DFT results

LiZn2GaO4 [I-42m]; HSE06; volume per atom 11.4 A^3/atom
BaCaIrAgN [Imma, No. 74], -0.5% isotropic strain within the (001) plane; r²SCAN; volume per atom 22.3 A^3/atom
MgMn2O3 [C2/m]; PBEsol; volume per atom 10.1 A^3/atom
GaNbO4 [C2/m, No. 12]; PET-MAD-S 1.6 (machine-learned potential); volume per atom 12.5 A^3/atom; vs expt.: GaNbO4 (C2): volume = 12.59 Å³/atom (diffraction)
Ga5AlAs4Sb2 [P3m1]; CAM-B3LYP+SOC; volume per atom 24.8 A^3/atom
BeCd4Te5 [I-4, No. 82]; r²SCAN; volume per atom 32.2 A^3/atom
MgNaAgSnS4 [I-4, No. 82]; r²SCAN; volume per atom 24.9 A^3/atom
Mg2NbPd3 [P4/mmm, No. 123]; HSE06; volume per atom 15.7 A^3/atom